Computed values

When ordered YSe0.2S0.8 [I4/m] is calculated with PBEsol, the resistivity at 300 K is 25.3 μΩ cm.

We ran r2SCAN+rVV10 on a (2-1-13)-oriented surface of Sr4Ga8Ge15 [R3] (remark: perhaps lowered by a distortion) and found that its surface energy is 0.96 J/m2.

We ran HSE06 on Hf3N4 [Cmcm] and found that its calculated least direct gap is 1.06 eV, its density is 11.83 g/cm³ and its energy above competing phases is 27 meV/atom. In the lab, Hf3N4 (I-43d) shows a band gap of 1.8 eV (at an unstated temperature, by x-ray absorption and emission). In the lab, Hf3N4 (cubic (c-Hf3N4), I-43d) shows a density of 13.06 g/cm³.

When Cu3In2AlO6 [P63/mcm] is calculated with r2SCAN+U, the density is 6.07 g/cm³ and the energy above competing phases is 37 meV/atom.

When DyHfN2I [P3m1] is calculated with DD-RSH-CAM (remark: 4f levels left out), the calculated band gap is 2.35 eV.

When a (111)-oriented surface of SrAcGaTiO6 [P2_1/m] (a different cut) is calculated with r2SCAN, the surface energy is 1.46 J/m2.

We ran Boltzmann equation in PET-MAD, on a structure that the potential relaxed and DFT didn't on ordered Sr2.5Ca0.5As2 [Fdd2] (temperature: 300) and found that its mean lattice thermal conductivity at 300 K by the Boltzmann equation in a learned potential is 0.95 W/(m K), its lattice thermal conductivity in its best direction at 300 K by the Boltzmann equation in a learned potential is 1.02 W/(m K), its lattice thermal conductivity in its worst direction at 300 K by the Boltzmann equation in a learned potential is 0.85 W/(m K), its ratio of the best direction's lattice thermal conductivity to the worst's at 300 K by the Boltzmann equation in a learned potential is 1.20, its mean lattice thermal conductivity with one isotope of each element at 300 K by the Boltzmann equation in a learned potential is 0.95 W/(m K) and its mean width of the phonons, as a share of their frequency, at 300 K by the Boltzmann equation in a learned potential is 2.34 %.

When Ca4Ta3NbN8 [R-3m] is calculated with PBEsol with the coupling to phonons, the Sommerfeld coefficient γ is 22.71 mJ/(mol K²).

When PrEu2TaO6 [P2_1/c] is calculated with HSE06, the mean linear thermal expansion at 300 K in the full quasi-harmonic approximation by HSE06 is 8.6 10⁻⁶/K and the share of the positive part of the expansion at 300 K that modes with a negative Grüneisen parameter cancel, by HSE06 is 0.00 %.

When PbBrF [Pnma] is calculated with revTPSS, the volume is 23.4 Å³/atom. Measurements on PbBrF (P4/nmm) find a volume of 22.10 Å³/atom (diffraction).

We ran r2SCAN on a (110)-oriented surface of Li2AgIn2AlTe6 [I-42d] and found that its surface energy is 0.33 J/m2.

When the (010) surface of NaSbO2 [Pca21] is calculated with r2SCAN+rVV10, the ionization potential is 5.74 eV.

We ran r2SCAN+rVV10 on Cs2BiSb [P2_12_12_1] and found that its shear modulus is 4 GPa and its Young's modulus is 12 GPa.

We ran Boltzmann equation in r2SCAN+rVV10, with Be's mass set to 29 on BeHfSe2 [P6_3mc] (temperature: 300, mass of: Be, mass: 29.0) and found that its mean lattice thermal conductivity at 300 K by the Boltzmann equation in r2SCAN, with one element's mass changed is 16.79 W/(m K), its lattice thermal conductivity in its best direction at 300 K by the Boltzmann equation in r2SCAN, with one element's mass changed is 19.34 W/(m K), its lattice thermal conductivity in its worst direction at 300 K by the Boltzmann equation in r2SCAN, with one element's mass changed is 11.70 W/(m K), its ratio of the best direction's lattice thermal conductivity to the worst's at 300 K by the Boltzmann equation in r2SCAN, with one element's mass changed is 1.65, its mean lattice thermal conductivity with one isotope of each element at 300 K by the Boltzmann equation in r2SCAN, with one element's mass changed is 17.38 W/(m K) and its mean width of the phonons, as a share of their frequency, at 300 K by the Boltzmann equation in r2SCAN, with one element's mass changed is 0.57 %.

When ordered Mg0.5Cd2.5As2 [Ibca] is calculated with r2SCAN with spin-orbit coupling, the share of Rashba's pattern in the conduction edge's spins in r2SCAN is 0.00 % and the valley splitting of the valence edge in r2SCAN is 0.000 meV.

We ran a fit to the RPA's screening (on r2SCAN's bands) on rhombohedral BaTiO3 and found that its inverse range of the screening is 1.44 Å⁻¹.

We ran r2SCAN+rVV10 on Mg2CdSeS2 [Cmc21] and found that its lattice thermal conductivity in its best direction at 300 K by the Boltzmann equation in r2SCAN is 7.46 W/(m K).

We ran DD-r2SCANH with spin-orbit coupling on Cs2SrGeO4 [P2_1/m] and found that its calculated band gap is 6.78 eV.

When CsSnBi [Cmc2_1] is calculated with HSE06, the calculated least direct gap is 0.95 eV and the calculated band gap with spin-orbit coupling is 0.82 eV.

When BiIn3Te2 [P-3m1] is calculated with r2SCAN+rVV10, the formation energy is -0.27 eV/atom.

When thenardite-type Cd2SiO4 is calculated with r2SCAN, the shear modulus is 45 GPa and the Young's modulus is 122 GPa.

When a (110)-oriented surface of BiAuTe [C2/c] is calculated with r2SCAN+rVV10, the surface energy is 0.41 J/m2.

We ran r2SCAN on Fe6WO12 [R-3] and found that its magnetic moment is 0.00 μB/atom.

We ran Boltzmann equation in r2SCAN+U, with Mg's mass set to 61 on Mg3NiO4 [Pm-3m] (temperature: 300, grain: 20, mass of: Mg, mass: 61.0) (remark: without scattering by spins) and found that its lattice thermal conductivity along b at 300 K by the Boltzmann equation in r2SCAN+U, with one element's mass changed is 33.64 W/(m K), its lattice thermal conductivity along c at 300 K by the Boltzmann equation in r2SCAN+U, with one element's mass changed is 33.64 W/(m K) and its mean lattice thermal conductivity in grains of 20 nm at 300 K by the Boltzmann equation in r2SCAN+U, with one element's mass changed is 7.80 W/(m K).

We ran HSE06 on LiHfPtTl [F-43m] and found that its calculated least direct gap is 2.24 eV and its calculated band gap with spin-orbit coupling is 1.30 eV.

When ordered Ge0.75Si0.25O2 [Cmmm] (temperature: 300) is calculated with r2SCAN+rVV10, the lattice thermal conductivity along c at 300 K by the Boltzmann equation in r2SCAN is 49.76 W/(m K).

When MgCd3Si4P8 [Cc] is calculated with HSEsol, the formation energy is -0.32 eV/atom.

When TiNb5GeSb [Pmm2] is calculated with r2SCAN, the shear modulus is 56 GPa and the Young's modulus is 151 GPa.

When a (11-20)-oriented surface of ReB2-type WB2 is calculated with r2SCAN, the surface energy is 3.63 J/m2.

We ran r2SCAN on YTaO4 [I41/amd] and found that its formation energy is -3.42 eV/atom. Experiment gives YTaO4 (M' monoclinic, P2/c) a formation enthalpy of -2067 kJ/mol (powder, 298 K, oxide melt solution calorimetry with literature oxide enthalpies).

We ran r2SCAN on Y2In2Te3Se [R3m] and found that its volume is 32.7 Å³/atom.

We ran PBEsol, with HSE06's band energies on KYTe2 [R-3m] (carriers: electrons) and found that its electrons' density-of-states mass on HSE06's bands is 1.34 mₑ.